Simulation summary

Task: estimate the mBJ result for B$_{2}$PSb (space group R3m, #160).
Answer: calculated electronic band gap 0.81 eV

Task: estimate the DFT (PBEsol) result for AuCsTe (space group Pmma, #51).
Answer: calculated electronic band gap 1.06 eV

Q: What does DFT-LDA give for a two-dimensional structure of GaInSeTe (double layer, 180° relative rotation, Te facing a hollow of the other layer)?
A: The calculated electronic band gap is 0.84 eV.

Task: estimate the DFT (PBE) result for a two-dimensional structure of Br$_{2}$Fe (two monolayers in the same orientation, bromine above bromine).
Answer: calculated electronic band gap 0.00 eV

Q: What does PBE0@PBE give for LaYO3 (space group P3m1) (1 + 1 superlattice)?
A: The calculated electronic band gap is 6.67 eV.

Task: estimate the HSE06@PBE result for a two-dimensional structure of SSeZr (two monolayers in the same orientation, sulfur above selenium).
Answer: calculated electronic band gap 1.36 eV

Task: estimate the HSE06 hybrid DFT result for ordered RuGe$_{0.5}$Si$_{0.5}$ (space group P2$_{1}$, #4).
Answer: calculated electronic band gap 0.62 eV
Measurements on RuGe0.5Si0.5 (alloy, P213) find a band gap of 0.2 eV (electrical transport).

Q: What does mBJ give for Cd$_{3}$SSe$_{2}$TeZn (space group Pm, #6) (m/n superlattice, m = 2, n = 2) (remark: doubtful: the cells may differ in a second way, such as a distortion that only some of them made, so their differences needn't come from the stated change)?
A: The calculated electronic band gap is 1.76 eV.

Task: estimate the HSE06@PBE result for CuAu-ordered Ga2PAs (space group P-4m2).
Answer: calculated electronic band gap 1.85 eV
Experiment gives Ga2PAs (alloy, F-43m) a band gap of 2.0 eV (300 K).

Q: What does HSE03 give for LiNaSeTe (space group P3m1, #156) (m/n superlattice, m = 2, n = 2)?
A: The calculated electronic band gap is 0.62 eV.

Task: estimate the GW (G0W0 from PBE) result for zinc-blende AlN.
Answer: calculated electronic band gap 4.62 eV
In experiments on it, the band gap is 5.34 eV (zinc blende, indirect).

Q: What does r2SCAN meta-GGA give for a two-dimensional structure of Te$_{2}$W (double layer, 180° relative rotation, Te facing a hollow of the other layer)?
A: The calculated electronic band gap is 1.20 eV.

Task: estimate the DFT (PBEsol) result for Ti2AlSb (space group Pmmm).
Answer: calculated electronic band gap 0.00 eV

Task: estimate the DFT (PBE) result for Pt3Pb2TeS (space group R3m).
Answer: calculated electronic band gap 0.00 eV

Q: What does DFT (PBE) give for HfO$_{3}$Zn (space group R$\bar{3}$c, #167)?
A: The calculated electronic band gap is 3.61 eV.

Task: estimate the optB86b-vdW result for Zn3CdSeSTe2 (space group P3m1) (3 + 3 superlattice).
Answer: calculated electronic band gap 0.00 eV